We ran PBE on K2SeBr3Cl3 (R-3m) (2 + 2 superlattice) (remark: doubtful) and found that its electron effective mass m* is 0.52 m_0.
We ran PBEsol on Cu3TeSe (Pmm2) (3 + 3 superlattice) and found that its enthalpy of formation is -0.07 eV/atom.
We ran r2SCAN+D3(BJ) on a nanosheet of In2GaSe4 (two layers, turned 180°, Se over Se) and found that its density of states within about 0.2 eV of the Fermi energy is 0.432 states/eV per atom.
When YNiIr (Imma) (1 + 1 superlattice) is calculated with rSCAN, the computed band gap E_g is 0.00 eV.
We ran PBE on sinoite (disilicon dinitride oxide) and found that its volume per atom is 12.3 Å³ per atom. In the lab, Si2N2O (Cmc21) shows a volume of 11.82 Å³/atom (diffraction).
We ran PBE+D3(BJ) on a nanosheet of MoSTe (two layers, turned 180°, S over a hollow) (remark: doubtful) and found that its conduction band minimum below the vacuum level is 3.30 eV.
We ran r2SCAN on HfZrSnSiO8 (I-4m2) (1 + 1 superlattice) and found that its crystal density is 6.283 g/cm^3, its mean nearest-neighbour (NN) spacing is 1.838 Å, its cell length a is 6.714 Å, its lattice parameter c is 6.385 Å, its mean nearest-neighbour (NN) distance of hafnium for a coordination number of 4 is 2.189 Å and its mean nearest-neighbour (NN) distance of zirconium for a coordination number of 4 is 2.068 Å.
When MnFe3Ni3Co (Pmm2) (2 + 2 superlattice) is calculated with SevenNet-l3i5 (machine-learned potential), the enthalpy of formation is 0.02 eV/atom.
We ran PBE on FeCuNi2 (P2/m) and found that its crystal density is 8.615 g/cm^3, its mean nearest-neighbour (NN) spacing is 2.494 Å, its cell length a is 4.377 Å, its unit-cell parameter b is 2.515 Å, its lattice parameter c is 4.444 Å and its conventional-cell β is 111.1 degrees.
When ZrScRu6C2 (P4/mmm) (2 + 2 superlattice) is calculated with PBEsol (remark: doubtful: it includes the strain energy of another functional's geometry), the enthalpy of formation is -0.33 eV/atom.
When MoWN2 (P3m1) (4 + 4 superlattice) is calculated with r2SCAN, the density of states within about 0.4 eV of the Fermi energy is 0.342 states/eV per atom.
We ran PBE on NbW2CrAsP (Pm) (2 + 2 superlattice) and found that its volume per atom is 15.3 Å³ per atom.
When rock-salt silver chloride (Fm-3m) is calculated with r2SCAN, the cell length a is 5.541 Å, the crystal density is 5.597 g/cm^3, the mean nearest-neighbour (NN) spacing is 2.770 Å and the mean nearest-neighbour (NN) distance of silver for a coordination number of 6 is 2.770 Å. When it is measured, a = 5.55 Å (cubic) and the density is 5.6 g/cm³ (cerargyrite).
We ran MACE-MPA-0 (machine-learned potential) on MgCd3Se2S2 (P-42m) (2 + 2 superlattice) and found that its arithmetic mean of the Voigt and Reuss shear moduli is 14.63 GPa and its aggregate Young's modulus Y (VRH) is 39.63 GPa.
We ran Stillinger-Weber (force field) on Zn4Se2TeS (Pm) (2 + 2 superlattice) and found that its volume per atom is 23.5 Å³ per atom.
When Ag4CoCuSn2 (Pm) (1 + 1 superlattice) is calculated with r2SCAN (remark: doubtful: it includes the strain energy of another functional's geometry), the enthalpy of formation is 0.19 eV/atom.